First-principles data

tetragonal HfTi₂Si₂ (space group I4/mmm), using the HfNi₂Si₂ cell parameters by WC => N(E) within ~0.2 eV of EF 0.629 states/eV per atom
MnFePtNi (space group Pmmm) by DFT-PBE => a 3.667 Å, length of lattice vector b 3.769 Å, unit cell dimension c 3.799 Å, ρ 11.53 g/cm³, mean nearest-neighbour (NN) spacing 2.629 Å
B2 HfRu (space group Pm-3m) by DFT-PBEsol => a 3.206 Å, ρ 14.08 g/cm³, mean nearest-neighbour (NN) spacing 2.777 Å; vs experiment: a = 3.233 Å (diffraction)
hexagonal Ta₃C₂ (space group P6₃/mmc) by DFT-PBE => V/N 13.4 Å^3/atom
AlCd2InO5 (space group P63/mmc) by SevenNet-0 (machine-learned potential) (remark: doubtful: the cell is unstable against strain in DFT) => single-crystal elastic constant C11 133.4 GPa, single-crystal elastic constant C12 174.1 GPa, single-crystal elastic constant C13 82.25 GPa, single-crystal elastic constant C33 197.1 GPa, single-crystal elastic constant C44 27.10 GPa
trigonal Sc₂Ge₂Se₂S₃ (space group P3m1), +0.5% isotropic strain within the (0001) plane by PBEsol0 (remark: doubtful: it includes the strain energy of another functional's geometry) => E_strain 3.959 meV atom⁻¹
trigonal Cd₃MgZn₂O₆ (space group P31m), under uniaxial strain of -1% in the [11-20] direction by DFT (r2SCAN) => E_strain 0.343 meV atom⁻¹, uniaxial stress (+ tensile, − compressive) -0.774 GPa
rhombohedral Ba₃Au₂ (space group R-3), -2% isotropic strain within the (0001) plane by CHGNet 0.3.0 (machine-learned potential) => V/N 38.7 Å^3/atom
Pd2CdAl3 (space group Fmm2), on the lattice of Pd2InAl3 by DFT-PBEsol => N(E) within ~0.2 eV of EF 0.408 states/eV per atom
monoclinic ScInSi₂O₇ (space group C2), -2% isotropic strain within the (010) plane by DFT-PBE => computed bandgap 3.65 eV
α-GeTe (space group R3m) by DFT-PBE => V/N 27.9 Å^3/atom; vs experiment: GeTe (Fm-3m): volume = 27.16 Å³/atom (diffraction)
cubic CeNi₄Cd (space group F-43m), +1.5% [001] uniaxial strain, lateral dimensions fixed by DFT-PBE => mean nearest-neighbour (NN) spacing 2.637 Å, minimum first-shell distance around Cd 2.940 Å, longest Cd–X distance (X = first-shell neighbor) 3.084 Å
Al2WMo (space group C2/m) by DFT (r2SCAN) => V/N 15.2 Å^3/atom
rhombohedral Pd₃NiSi₄ (space group R3) by MACE-MPA-0 (machine-learned potential) (remark: without LO-TO splitting) => highest Γ-point phonon frequency 300 1/cm
Sb2Se2Te (space group R3m) by GW (G0W0@PBE) (remark: doubtful: the step to a band edge, which was taken from another method's bands, may not hold here) => computed bandgap 0.24 eV
rhombohedral RuCoSi₄ (space group R-3m) by MS2 (remark: doubtful: it includes the strain energy of another functional's geometry) => ΔEf -0.19 eV per atom